Computed values

compound	space group	case	theory	remark	result	observed
Na4Ca4Mn8Sn3Sb5	P4mm	(001) slab	r²SCAN	-	surface energy 0.35 J/m2	-
ReIrSi4	Cmce	-	a learned potential, Reuss's bound at 300 K, on a structure that the potential relaxed and DFT didn't	-	Reuss bulk modulus at 300 K by a learned potential 186.1 GPa	-
NbTcGa2Al8	P312	-	r²SCAN	-	volume 15.3 Å³/atom	-
Co3Ge4Si3	Im-3m	-	r²SCAN	-	shear modulus 91 GPa; Young's modulus 228 GPa	-
ScIrAl	Cmcm	-	r²SCAN	-	density 8.52 g/cm³; energy above competing phases 71 meV/atom; cohesive energy 5.90 eV/atom; states at Fermi level 0.59 per eV per atom	-
LiZr2Rh2CuPbSn	R3m	-	HSE06	-	theoretical band gap 0.66 eV	-
KDyF4	P4/mmm	-	r²SCAN	-	volume 15.1 Å³/atom	-
Cu2CdGeTe3S	Cm	-	r²SCAN+rVV10	-	shear modulus 24 GPa; Young's modulus 63 GPa	-
Cu2In2Se3S	C2	(001) surface	r²SCAN	-	surface energy 0.45 J/m2	-
TlGeTe2	Pbam	(110) slab	r²SCAN+rVV10	-	surface energy 0.21 J/m2	-
Zr2TiS3Cl3	Pmmn	-	r²SCAN+rVV10	-	density 3.66 g/cm³; energy above competing phases 22 meV/atom; cohesive energy 5.27 eV/atom; states at Fermi level 0.20 per eV per atom	-
Al3Te5	Pnnm	(101) slab	r²SCAN	-	surface energy 0.30 J/m2	-
Nd2WO6	C2/c	-	r²SCAN+U	-	shear modulus 53 GPa; Young's modulus 138 GPa	-
InSiSe3	R-3	-	rev-vdW-DF2	-	density 5.02 g/cm³; energy above competing phases -48 meV/atom	-
cubic BN	-	-	r²SCAN+rVV10	-	shear modulus 405 GPa; Young's modulus 905 GPa	shear modulus = 409 GPa (cubic), Young's modulus = 909 GPa (cubic, polycrystal, 298 K)
GeSe	P3m1	-	TASK	-	theoretical band gap 0.92 eV	GeSe (Pnma): band gap = 1.13 eV (single crystal, room-temperature absorption)
IrSiSe	P2_1/c	-	r²SCAN+rVV10	-	shear modulus 97 GPa; Young's modulus 242 GPa	-
Ba4AlNbO8	Cmmm	-	HSE06	-	theoretical band gap 4.13 eV	-
Si(BO3)F	R3	-	r²SCAN	without LO-TO splitting	highest zone-center phonon 1317 cm-1	-
Ca2MgH6	P-3m1	-	HSE06+D3	-	theoretical band gap 0.37 eV	-
La2RuN3	Immm	-	r²SCAN+rVV10	-	bulk modulus 163 GPa	-
Sr3Ge2N2	P2_1/m	(10-1) slab	r²SCAN+rVV10	-	work function 3.09 eV	-
SrN2	I4/mmm	-	r²SCAN	-	largest atomic moment 0.27 μB; magnetisation 0.00 T; size of the spin polarisation at Fermi level 0.00 %; lead of parallel spins over the best other order -65 meV per magnetic atom	-
CoWTe4	P6_3/mmc	spin-orbit: if heavy	Eliashberg theory (on r²SCAN's linear response, with PBEsol's spin-orbit correction)	-	coherence length without defects in r2SCAN, with any correction for spin-orbit coupling 50 nm; spread of the superconducting gap over the Fermi surface in r2SCAN, with any correction for spin-orbit coupling 8 %; product of λ and the phonons' mean square energy in r2SCAN, with any correction for spin-orbit coupling 143 meV²	-
ordered Mg3As1.5P0.5	P4_2/nmc	-	r²SCAN's bands fitted to HSE06's (with spin-orbit coupling)	-	band gap of the bands used, in HSE06 with spin-orbit coupling 1.83 eV	-
CuGaSi2As4	Pc	-	HSE06	-	volume 21.2 Å³/atom	-
Mg4RhPd	P4/nbm	-	r²SCAN	-	density 4.56 g/cm³; energy above competing phases 13 meV/atom; cohesive energy 3.20 eV/atom; states at Fermi level 0.30 per eV per atom	-
ordered Hf0.75Ti0.25NiGe	I-42m	-	r²SCAN	-	theoretical least direct gap 0.72 eV	-
LaNb7O19	P321	-	r²SCANh, of the electrons alone, at long wavelengths	-	birefringence 0.038; refractive index 2.327	-
Mn3Au4O8	P4_12_12	-	r²SCAN+U	-	bulk modulus 115 GPa	-
RuSi	F-43m	-	r²SCAN+rVV10	-	formation energy 0.32 eV/atom	RuSi (phase not stated): formation enthalpy = -0.345 eV/atom (298 K)
VF2	Pbcn	-	HSE06	-	theoretical least direct gap 3.87 eV; density 3.99 g/cm³; energy above competing phases 13 meV/atom	VF2 (tetragonal, P42/mnm): density = 3960 kg/m³, or 3.96 g/cm³